BeCd$_{3}$O$_{4}$ (Cm, no. 8) / GGA-PBE (remark: doubtful: the gap is so narrow that the bands may be inverted) / electron band mass 0.11 m_0
L12 trinickel silicide, at the lattice parameters of Ni$_{3}$Ge / r²SCAN / average electron speed at the Fermi level 1.645 10⁵ m/s / largest atomic spin magnetic moment 0.020 μB
orthorhombic dicalcium silicide, under uniaxial strain of -3% in the [010] direction / r²SCAN / lowest ω$_{opt}$(Γ) (< 0 if imaginary) 93.99 cm^-1
21R-silicon carbide, ε$_{biax}$ = +1.2% in the (0001) plane / GGA-PBE / volume per atom 10.7 A^3/atom [experiment: unstrained SiC (P3m1): volume 10.35 Å³/atom (diffraction)]
Ta$_{2}$NbC$_{3}$ (P-3m1, no. 164) / rSCAN / volume per atom 11.2 A^3/atom
rock-salt tin monophosphide (Fm-3m, no. 225) / PET-MAD-S 1.6 (machine-learned potential) / Θ$_{D}$ (elastic) 315.3 K
FeCoNi2 (R-3m) / SevenNet-l3i5 (machine-learned potential) (remark: without LO-TO splitting) / highest optical phonon frequency at Γ 327 cm^-1
Li$_{6}$Hf$_{2}$O$_{7}$ (C2/c, no. 15), ε$_{biax}$ = +3% in the (001) plane / GGA-PBE / volume per atom 10.9 A^3/atom
2H-CuInO2 (P63/mmc), +2.4% shear strain between [11-20] and [0001] / GGA-PBE / E$_{strain}$ 0.494 meV/atom / shear stress component 0.452 GPa
AuAg$_{2}$CuIn (R3m, no. 160), under 6 GPa / r²SCAN / relative volume variation -5.038 %
antiperovskite Ca$_{3}$SnO / SevenNet-l3i5 (machine-learned potential) / G$_{H}$ 32.08 GPa / E$_{Hill}$ 81.07 GPa / C11 93.90 GPa / C12 38.79 GPa / C44 35.50 GPa
VPtSSe3 (P3m1), +4.5% shear strain between [1-100] and [0001] / PBE+D3(BJ) / average nearest-neighbour interatomic distance 2.466 Å / d$_{min}$(Se–first shell) 2.485 Å / largest Se–ligand distance in the first coordination shell 2.563 Å
ilmenite-type manganese metagermanate (R-3, no. 148), under 20 GPa / r²SCAN / electron band mass 0.36 m_0
MoSSe (P-3m1, no. 164) / PBE+D3(BJ) / ΔE$_{f}$ -0.83 eV atom⁻¹
rutile zinc fluoride / GW (G0W0 from PBE) (remark: doubtful: the result may have an error that comes from the set-up or the analysis) / calculated E$_{g}$ 6.22 eV [experiment: band gap 7.0 eV]
Ca2Ge (P63/mmc), at 2 GPa / GGA-PBEsol / relative volume variation -4.522 %